Computed values

Nb (Im-3m), -1.5% biaxial strain in the (001) plane / PET-OMAD-S (machine-learned potential) / energy relative to the unstrained structure 4.198 meV/atom / ⟨σ<sub>∥</sub>⟩ (tension positive) -2.677 GPa
Pb4AlGa3Si4H4 (P3m1) / PBEsol (remark: without LO-TO splitting) / maximum zone-center phonon frequency (no LO-TO splitting) 1214 cm^-1
goethite (HFeO<sub>2</sub>) / PBE / calculated bandgap energy 0.47 eV
ZrTaSiGe (Pmm2) / PET-OMat-S (machine-learned potential) / lowest zone-center optical phonon frequency (negative if imaginary) 54.94 cm^-1
rhombohedral Mg<sub>2</sub>ZrGeO<sub>6</sub> (No. 146) / PBE / formation energy -2.66 eV atom⁻¹
tetragonal Co<sub>2</sub>ZrSi<sub>2</sub> (No. 139) / PBE / mean atomic volume 13.6 A^3/atom
rhombohedral AgLi<sub>5</sub>AlSn (No. 160), -2.4% uniaxial deformation along [0001], cell otherwise fixed / PBEsol / ⟨d<sub>NN</sub>⟩ 2.681 Å / shortest bond length from Al to its first coordination sphere 2.597 Å / first-shell Al bond distance (max.) 2.781 Å
tetragonal Sr<sub>3</sub>Ru<sub>2</sub>SnO<sub>9</sub> (No. 123) / PBE / magnetization M 0.27 μB/atom
paraelectric LiNbO<sub>3</sub> / PET-MAD-S 1.6+D3(BJ) (machine-learned potential) / mean atomic volume 10.5 A^3/atom; vs expt.: volume = 10.29 Å³/atom (diffraction)
Ge4SSe2Te (Pm) / r²SCAN+rVV10 / shortest bond length from Se to its first coordination sphere 2.552 Å / first-shell Se bond distance (max.) 2.572 Å
orthorhombic ordered AlP<sub>0.25</sub>As<sub>0.5</sub>Sb<sub>0.25</sub> (No. 25), +1% uniaxial deformation along [001], cell otherwise fixed / HSE06@PBE / calculated bandgap energy 1.54 eV
trigonal ordered Mg<sub>0.5</sub>Zn<sub>0.5</sub>O (No. 156), (0001) plane strained biaxially by +1% / HSE06@PBE / calculated smallest direct gap 3.446 eV; vs expt.: Mg0.5Zn0.5O (alloy, P63mc): band gap = 4.5 eV (film)
trigonal ordered Sn<sub>0.2</sub>Si<sub>0.8</sub>C (No. 156), (0001) biaxial strain, ε<sub>∥</sub> = +1.5%, ε<sub>⊥</sub> = 0 / HSE06@PBE / calculated smallest direct gap 3.457 eV
monoclinic NbHf<sub>3</sub>O<sub>8</sub> (No. 10) / PBE / ⟨d<sub>NN</sub>⟩ (Hf site, 6-fold coordination) 2.091 Å
cubic TiMo (No. 221) / EAM (force field) / mean atomic volume 16.4 A^3/atom
hexagonal ordered GaTe<sub>0.5</sub>Se<sub>0.5</sub> (No. 187), uniaxial strain ∥ [1-100]: -1.6% / PBE+D3(BJ) / mean atomic volume 27.0 A^3/atom
tetragonal ordered TiGa<sub>0.5</sub>Al<sub>0.5</sub> (No. 123), (001) biaxial strain, ε<sub>∥</sub> = +2.25%, ε<sub>⊥</sub> = 0 / PBE / mean density of states in a window of roughly ±0.2 eV centred on E<sub>F</sub> 0.861 states/eV per atom / energy relative to the unstrained structure 11.27 meV/atom / ⟨σ<sub>∥</sub>⟩ (tension positive) 5.387 GPa
rhombohedral Li<sub>4</sub>AgCuP<sub>2</sub> (No. 160) / HSE06 / calculated smallest direct gap 1.464 eV
GaAlO3 (R32), at 2.5 GPa / PET-OMAD-S (machine-learned potential) / mean atomic volume 9.0 A^3/atom
VSnSe<sub>4</sub>, nanosheet, uniaxial ΔL/L<sub>0</sub> = -1% along the in-plane direction orthogonal to a shortest lattice vector / PBEsol (remark: doubtful) / magnetization M 0.14 μB/atom
VReS₄, 2D form, in the MoReS₄ lattice / PBEsol / EA 4.55 eV
sulvanite Cu3VS4 (P-43m) / PBEsol / calculated smallest direct gap 1.388 eV
BaSrMnWO6 (F-43m) / PBEsol / lattice parameter a 8.073 Å / D<sub>calc</sub> 7.067 g/cm³ / ⟨d<sub>NN</sub>⟩ 2.131 Å / shortest bond length from O to its first coordination sphere 1.927 Å / first-shell O bond distance (max.) 2.109 Å
orthorhombic ordered Ge<sub>0.5</sub>Si<sub>0.5</sub>O<sub>2</sub> (No. 20) / PBE / electron effective mass m* 0.54 mₑ
tetragonal TiTaC<sub>2</sub> (No. 123), uniaxial strain ∥ [100]: +2% / MACE-MPA-0 (machine-learned potential) / mean atomic volume 10.8 A^3/atom
Cs2Pb2ClBr5 (Fmm2), -0.8% biaxial strain in the (010) plane / PBE0@PBE / calculated bandgap energy 2.98 eV
hexagonal SbTaAs<sub>2</sub>Cl<sub>2</sub> (No. 187) / PET-OMat-S (machine-learned potential) (remark: doubtful: it includes the strain energy of another functional's geometry) / formation energy -0.20 eV atom⁻¹
monoclinic CdSnSi<sub>2</sub>O<sub>6</sub> (No. 15), (001) plane strained biaxially by +1.2% / HSE06@PBE / calculated smallest direct gap 4.080 eV
Na3LiS4 (P3m1), -2% biaxial strain in the (0001) plane / PBEsol+D3(BJ) / calculated bandgap energy 1.00 eV
tetragonal NbRu (No. 123), uniaxial strain ∥ [110]: +1% / PBEsol / mean density of states in a window of roughly ±0.2 eV centred on E<sub>F</sub> 1.157 states/eV per atom / Fermi velocity averaged over the Fermi surface 4.642 10⁵ m/s / energy relative to the unstrained structure 0.631 meV/atom / uniaxial tensile stress (negative in compression) 1.671 GPa
TiSSe, sheet, on the lattice of SnSSe / HSE06 / calculated smallest direct gap 1.134 eV
1T-SnSe<sub>2</sub> / rev-vdW-DF2 (remark: without LO-TO splitting) / maximum zone-center phonon frequency (no LO-TO splitting) 229 cm^-1